We ran r2SCAN+D3(BJ) on TiSn3SSe7 (P3m1) (at 2 GPa) and found that its volume per atom is 23.5 Å3/atom.

When orthorhombic Zr₃GeP (Cmcm, no. 63) is calculated with DFT-r2SCAN, the volume per atom is 20.1 Å3/atom.

When rhombohedral Al₅B₂P₂As₅ (R3m, no. 160) (+1% biaxial strain parallel to (0001)) is calculated with GFN1-xTB (tight binding), the volume per atom is 19.2 Å3/atom.

When monoclinic P₄S₉ (P2₁/c, no. 14) (+2% axial strain in the [100] direction) is calculated with rVV10, the volume per atom is 25.0 Å3/atom. Experiment gives unstrained P4S9 (P21/c) a volume of 25.03 Å³/atom (diffraction).

We ran DFT-r2SCAN on monoclinic Na₂CN₂ (C2/m, no. 12) and found that its volume per atom is 12.7 Å3/atom.

We ran DFT-PBEsol on monoclinic ZnNiY₂ (P2₁/m, no. 11) (-1.6% axial strain in the [001] direction) and found that its volume per atom is 20.7 Å3/atom.

We ran BEEF-vdW on tetragonal Rh₅RuTi₂ (I4/mmm, no. 139) and found that its volume per atom is 14.4 Å3/atom.

When rhombohedral AgPd₂RhMg₄ (R-3m, no. 166) (+3% biaxial strain parallel to (0001)) is calculated with DFT-PBEsol, the volume per atom is 16.5 Å3/atom.

We ran HSE03 on tetragonal AgZrGe₂ (P4/nmm, no. 129) and found that its volume per atom is 18.0 Å3/atom.

We ran PET-OMat-S (machine-learned potential) on monoclinic In₈Rh₄Pd₂SrBa (P2/m, no. 10) and found that its volume per atom is 22.9 Å3/atom.

When triclinic ScGaMgSe₂STe (P1, no. 1) is calculated with PET-MAD-S 1.6 (machine-learned potential), the volume per atom is 28.2 Å3/atom.

When monoclinic N₂SeS₂O₂ (C2/c, no. 15) is calculated with rev-vdW-DF2, the volume per atom is 17.5 Å3/atom.

We ran EAM (force field) on trigonal PtCo (P-3m1, no. 164) and found that its volume per atom is 13.0 Å3/atom. Measurements on PtCo (P4/mmm) find a volume of 13.34 Å³/atom (diffraction).

We ran DFT-r2SCAN on Ca6Mg2CN (P4/mmm) (at 1 GPa) and found that its volume per atom is 25.7 Å3/atom.

When tetragonal W₅Si₃ (3 GPa) is calculated with DFT-PBEsol, the volume per atom is 14.0 Å3/atom.

We ran DFT-PBEsol on Cu2Co3PtAl2 (Pmmm) (remark: doubtful: it relaxed to a cell whose proportions differ from the given one's by over 8%) and found that its volume per atom is 11.9 Å3/atom.

We ran SevenNet-l3i5 (machine-learned potential) on rhombohedral Sr₂AsF (R-3m, no. 166) and found that its volume per atom is 26.9 Å3/atom.

We ran DFT-PBEsol on orthorhombic Co₂IrTa (Amm2, no. 38) and found that its volume per atom is 12.7 Å3/atom.

When cubic Pb₃Y (Pm-3m, no. 221) is calculated with DFT-r2SCAN, the volume per atom is 28.7 Å3/atom. Experimentally, it has a volume of 28.05 Å³/atom (diffraction).

We ran optB88-vdW on monoclinic C₄Cl₆Ge₂O₄Ru (P2₁/c, no. 14) (2 GPa) and found that its volume per atom is 19.3 Å3/atom. As measured, C4Cl6Ge2O4Ru (P21/c) at ambient pressure has a volume of 22.58 Å³/atom (diffraction).

We ran DFT-HSE06 on orthorhombic Mo₂W₃Ta₃ (Immm, no. 71) (-1.2% axial strain in the [001] direction) and found that its volume per atom is 16.4 Å3/atom.

When rhombohedral TiNiO₃ (R-3, no. 148) is calculated with DFT-r2SCAN, the volume per atom is 10.1 Å3/atom.

When cubic SnPt₂Cr (Fm-3m, no. 225) is calculated with DFT-PBEsol (remark: not the ground state), the volume per atom is 16.1 Å3/atom.

We ran DFT-PBEsol on orthorhombic Cu₄Pd₃ (Immm, no. 71) and found that its volume per atom is 12.8 Å3/atom.